DFT results

sodium bifluoride (NaHF2) (space group R-3m) was studied in GGA-PBEsol, where its lattice parameter a equals 3.464 Å, its unit cell dimension c equals 13.77 Å, its crystallographic density Dx equals 2.160 g/cm³, its nearest-neighbor distance averaged over all atoms equals 1.435 Å, its smallest first-neighbour distance of sodium equals 2.307 Å and its longest Na bond length in the first coordination shell equals 2.307 Å. As measured, it has a = 3.468, c = 13.76 Å (298 K, X-ray powder diffraction with a tungsten internal standard) and a density of 2.14 g/cm³.